Calculated properties

DFT-PBEsol run on MgZn3Se4 in Amm2 finished: directionally averaged hole effective mass (harmonic mean) = 0.450 mₑ, Hill-averaged shear modulus GH = 9.47 GPa, VRH Young's modulus = 26.84 GPa, highest Γ-point phonon frequency of the simulation cell = 312.3 1/cm, excess enthalpy over a mechanical mixture of P42/mnm MgSe and P42/mnm ZnSe = 12.13 meV atom⁻¹, polycrystalline Poisson's ratio ν (Hill average) = 0.418
DFT (r2SCAN) run on yttrium rhodium nickel boride (YRh2NiB) in P4/mmm, #123 finished: formation enthalpy = -0.75 eV atom⁻¹
DFT (LDA) run on Pb3MgS2Se2 in R3m (remark: doubtful: the gap is so narrow that the bands may be inverted) finished: directionally averaged hole effective mass (harmonic mean) = 0.142 mₑ
DFT (LDA) run on zirconium tungsten molybdenum nitride (ZrWMoN2) in Cc, #9 (remark: doubtful: it includes the strain energy of another functional's geometry) finished: formation enthalpy = -0.99 eV atom⁻¹
DFT (r2SCAN) run on Sc2S3 in Pnma finished: calculated Eg = 0.40 eV; vs observed: Sc2S3 (Fddd): band gap = 2.53 eV (powder, diffuse reflection spectroscopy)
GFN1-xTB (tight binding) run on GaAl2As3 in P3m1, +2.4% biaxial strain in the (11-20) plane finished: volume = 23.2 Å³ per atom
DFT (r2SCAN) run on yttrium zirconium nitride (YZr2N3) in P-3m1, #164 finished: formation enthalpy = -1.97 eV atom⁻¹
RPA@r2SCAN run on HfZrMoRh in P4mm finished: formation enthalpy = -0.48 eV atom⁻¹
MACE-MPA-0 (machine-learned potential) run on ordered Cd0.4Zn0.6Te in I-4m2, #119, shear strain of +3.6% between the [100] and [001] directions finished: lowest optical phonon frequency at Γ (imaginary shown as negative) = 30.35 1/cm
DFT-PBEsol run on Y2CoCuC in P4/mmm, on the lattice of Y2CoPdC finished: near-Fermi-level density of states (DOS, window half-width ≈ 0.2 eV) = 0.395 states/eV per atom, largest atomic spin magnetic moment = 0.000 μB, Drude ħω_p (rms average over x, y and z) = 4.021 eV, ab-plane unscreened plasma frequency = 3.542 eV, bare c-axis plasma frequency ωp,c = 4.838 eV, orientationally averaged ρλ figure of merit = 15.44 10⁻¹⁶ Ω m²
vdW-DF3-opt2 run on Cu2ScInS3Te in P1, #1 finished: formation enthalpy = -0.78 eV atom⁻¹
DFT (r2SCAN) run on MgYCu2 in P63/mmc finished: bulk resistivity at room temperature = 25.7 uOhm cm
DFT-PBEsol run on LaCuO3 in R-3c, +2.4% uniaxial strain along [0001] finished: volume = 11.4 Å³ per atom; vs observed: unstrained LaCuO3 (R-3c): volume = 11.54 Å³/atom (diffraction)
DFT (r2SCAN) run on SrSiTeO6 in P-6c2, #188 finished: density = 4.878 g/cm^3, ⟨dNN⟩ = 1.896 Å, unit cell dimension a = 4.948 Å, lattice constant c = 10.90 Å, average distance from the Sr site to its 6 nearest neighbors = 2.530 Å
N12-SX run on CuAu-ordered CuAlSe2 finished: calculated Eg = 2.00 eV; vs observed: CuAlSe2 (chalcopyrite, I-42d): band gap = 2.67 eV
DFT-PBEsol run on chalcopyrite AgGaSe2 finished: lowest optical phonon frequency at Γ (imaginary shown as negative) = 24.77 1/cm, orientation-averaged phonon thermal conductivity at 300 K = 1.276 W/(m K), κph(300 K) perpendicular to the c axis = 1.317 W/(m K), c-axis lattice thermal conductivity at 300 K = 1.196 W/(m K), lattice thermal conductivity (κxx + κyy + κzz)/3 at 300 K with one isotope per element = 1.282 W/(m K); vs observed: thermal conductivity = 0.011 W/(cm K) (chalcopyrite, single crystal), thermal conductivity = 1.1 W/(m K) (single crystal, in the basal plane), thermal conductivity = 1 W/(m K) (single crystal, along c)